Computed values

Task: estimate the DFT-LDA result for GaAl5As6 (C2/m) (remark: doubtful: it includes the strain energy of another functional's geometry).
Answer: E_form -0.25 eV per atom

Task: estimate the PBE+D3(BJ) result for MgZnBr4 (C2/m).
Answer: E_form -1.37 eV per atom

Q: What does DFT-LDA give for an ultrathin sheet of sodium tetrachlorobismuthate (C2/m) (1-layer) (remark: doubtful: it includes the strain energy of another functional's geometry)?
A: The E_form is -1.36 eV per atom.

Task: estimate the WC result for GaPN2O (Cm) (remark: doubtful: it includes the strain energy of another functional's geometry).
Answer: E_form -0.81 eV per atom

Task: estimate the vdW-DF-cx result for cesium tetrachlorozincate (P2_1/m) (remark: doubtful: it includes the strain energy of another functional's geometry).
Answer: E_form -1.85 eV per atom
When Cs2ZnCl4 (Pnma) is measured, the formation enthalpy is -1340.5 kJ/mol, or -1.9847 eV/atom (298.2 K, solution calorimetry).

Q: What does r2SCAN meta-GGA give for Mg2Zn2SnSiO8 (Imm2)?
A: The E_form is -2.29 eV per atom.

Task: estimate the MACE-MPA-0+D3(BJ) (machine-learned potential) result for Na2Be2O3 (P21/c).
Answer: E_form -2.31 eV per atom

Task: estimate the PET-OMat-S (machine-learned potential) result for GaBAl2As2Sb2 (Cm).
Answer: E_form -0.07 eV per atom

Task: estimate the PET-OMAD-S (machine-learned potential) result for Zn4Te2SSe (Amm2).
Answer: E_form -0.53 eV per atom

Q: What does DFT-LDA give for Sc3GaBAl3N8 (Pm) (remark: doubtful: it includes the strain energy of another functional's geometry)?
A: The E_form is -1.50 eV per atom.

Q: What does rSCAN give for PbSiGe6 (Amm2) (remark: doubtful: it includes the strain energy of another functional's geometry)?
A: The E_form is 0.13 eV per atom.

Q: What does DFT (PBE) give for W3Pd2GeSi3 (Fmm2)?
A: The E_form is 0.09 eV per atom.

Task: estimate the rSCAN result for Li4ICl3 (Pm-3m) (remark: doubtful: it includes the strain energy of another functional's geometry).
Answer: E_form -1.85 eV per atom

Q: What does MACE-MPA-0 (machine-learned potential) give for InGaS3 (R3c)?
A: The E_form is -0.49 eV per atom.

Task: estimate the SCAN result for Al4In2P3As3 (Cm) (remark: doubtful: it includes the strain energy of another functional's geometry).
Answer: E_form -0.55 eV per atom

Task: estimate the DFT (PBE) result for TiGeSi2N4O2 (P1).
Answer: E_form -1.36 eV per atom

Q: What does SevenNet-l3i5 (machine-learned potential) give for InGa2AlSbAs3 (Cm)?
A: The E_form is -0.29 eV per atom.

Task: estimate the optB86b-vdW result for Pd2Co3NiO6 (C2/m) (remark: doubtful: it includes the strain energy of another functional's geometry).
Answer: E_form -1.04 eV per atom

Task: estimate the PET-OMAD-S (machine-learned potential) result for an ultrathin sheet of SnPtSe4 (P2/m) (1-layer) (remark: doubtful: it includes the strain energy of another functional's geometry).
Answer: E_form -0.38 eV per atom

Task: estimate the DFT (PBEsol) result for chalcopyrite copper indium sulfide (I-42d).
Answer: E_form -0.51 eV per atom
When it is measured, the formation enthalpy is -222 kJ/mol (give or take 0.034, from 902 to 1,110 K, by Knudsen-cell mass spectrometry).

Q: What does DFT (PBEsol) give for Hf6C5N (C2/m)?
A: The E_form is -1.21 eV per atom.

Task: estimate the PET-MAD-S 1.6 (machine-learned potential) result for Mg2CdPbF8 (I4/mmm).
Answer: E_form -3.03 eV per atom

Q: What does r2SCAN meta-GGA give for titanium dioxide (Pnma)?
A: The E_form is -3.30 eV per atom.
In the lab, TiO2 (phase not stated) shows a formation enthalpy of -226 kcal/mol (298 K).

Q: What does PBE+D3(BJ) give for an ultrathin sheet of TaMoSe4 (C2/m) (1-layer)?
A: The E_form is -0.61 eV per atom.